DFT results

According to OFR2, Tl2SnS3 (C2/m) has a ΔEf of -0.45 eV per atom.
At the BEEF-vdW level, V5Ge3 (I4/mcm) shows a ΔEf of -0.34 eV per atom. When it is measured, the formation enthalpy is -331.8 kJ/mol (tetragonal, 298 K).
According to DFT (r2SCAN), CoP2 (P21/c) has a lattice constant a of 5.519 Å, a unit cell dimension b of 5.523 Å, a unit-cell edge length c of 5.586 Å and an angle β between lattice vectors a and c of 114.34 degrees. Experimentally, it has a = 5.55, b = 5.54, c = 5.61 Å (powder, on the paper's own axes).
At the LAK level, C14 ScMn2 (P63/mmc) shows a ΔEf of -0.11 eV per atom.
At the r2SCAN+D3 level, Be4Si2O7(OH)2 (Cmc21) shows an effective isotropic shear modulus μ of 80.5 GPa, a tensile modulus (isotropic) of 178 GPa, an effective isotropic Poisson ratio of 0.104, a C11 of 222 GPa, a C12 of 4.8 GPa and a C13 of 23.5 GPa.
According to r2SCAN+rVV10, CrP4 (C2/c) has a ΔEf of -0.33 eV per atom.
At the mBJ level, BiSeI (Pnma) (r2SCAN+rVV10 optimized structure) shows a calculated E_gap of 1.99 eV. In the lab, it shows an optical gap of 1.32 eV (light polarised E perpendicular to c).
At the r2SCAN+rVV10 level, AlB2-type MgB2 (P6/mmm) (remark: the same as without the splitting, since it is a metal in r²SCAN+rVV10) shows a highest Γ-point phonon frequency including LO-TO splitting of 708 1/cm.
At the RPBE level, Nb5Si3 (I4/mcm) shows a lattice constant a of 6.632 Å and a unit-cell edge length c of 11.982 Å. Experimentally, it has a = 6.569, c = 11.88 Å (α, Cr5B3 type (D8l)).
At the r2SCANh level, TlCr5Se8 (C2/m) shows a lattice constant a of 18.944 Å, a unit cell dimension b of 3.667 Å, a unit-cell edge length c of 9.104 Å and an angle β between lattice vectors a and c of 105.37 degrees. In experiments on it, a = 18.699, b = 3.594, c = 8.942 Å (diffraction, on the paper's own axes).
According to revPBE, phenakite (Be2SiO4) has a mean atomic volume of 9.2 Å³/atom. Experimentally, it has a volume of 8.85 Å³/atom (diffraction).
At the rVV10 level, spinel CdIn2O4 (Fd-3m) shows a ΔEf of -1.59 eV per atom.
According to vdW-DF-cx, hcp Os has a mean atomic volume of 14.0 Å³/atom. As measured, it has a volume of 13.99 Å³/atom (diffraction).
At the HSEsol level, α-SnS shows a mean atomic volume of 23.7 Å³/atom. In experiments on it, the volume is 24.54 Å³/atom (diffraction).
According to SCAN, UB4 (P4/mbm) (remark: in its own antiferromagnetic order) has a total magnetic moment per atom of 0.00 μ_B/atom.
According to DFT (PBEsol), LuCo3 (R-3m) has a mean atomic volume of 13.4 Å³/atom.
According to HSE06+D3, PbF2 (Fm-3m) has a compression modulus of 76 GPa. Experiment gives it a bulk modulus of 61.07 GPa (fluorite, 300 K, adiabatic, from single-crystal elastic constants, ultrasonic pulse).
At the B3LYP level, Mn5Si3O12 (Ia-3d) shows a total magnetic moment per atom of 1.15 μ_B/atom.
According to optB88-vdW, BaPd(IO3)4 (P1) has a lattice constant a of 5.728 Å, a unit cell dimension b of 7.326 Å, a unit-cell edge length c of 8.052 Å, an α of 105.62 degrees, an angle β between lattice vectors a and c of 93.71 degrees and a unit cell angle ∠(a, b) of 112.69 degrees.
At the BEEF-vdW level, Pd2Si (P-62m) shows a total magnetic moment per atom of 0.00 μ_B/atom.
According to optB88-vdW, inverse spinel NiFe2O4 (Imma) has an effective isotropic shear modulus μ of 61.3 GPa, a tensile modulus (isotropic) of 165 GPa and an effective isotropic Poisson ratio of 0.346. In the lab, NiFe2O4 (Fd-3m) shows a shear modulus of 73.4 GPa (polycrystal, 298 K), a Young's modulus of 180 GPa and a Poisson's ratio of 0.327 (polycrystal, 298 K).
According to SCAN, HgF (I4/mmm) has a ΔEf of -1.32 eV per atom. As measured, HgF (I4/mmm) has a formation enthalpy of -485 kJ/mol for Hg2F2 (298 K).
According to G0W0 and the Wannier-Mott model, for the lowest exciton, which may be dark or indirect, tetragonal CsAuCl3 perovskite (I4/mmm) (on the r2SCAN+rVV10 structure) (remark: with the binding by the Wannier–Mott model) has a calculated optical bandgap of 1.12 eV.
At the revPBE level, Cs2CdGe3Se8 (P212121) (remark: it relaxed far from the starting structure) shows a lattice constant a of 8.051 Å, a unit cell dimension b of 14.969 Å and a unit-cell edge length c of 18.450 Å. In experiments on it, a = 7.705, b = 12.682, c = 17.821 Å (293 K, diffraction, on the paper's own axes).